C3H4O2N2 (C2/c): calculated and measured properties

### Volume
| source | value | notes |
|---|---|---|
| experiment | 9.05 Å³/atom | 190 K, diffraction |
| r2SCAN+rVV10 | 8.43 Å³/atom | calculated |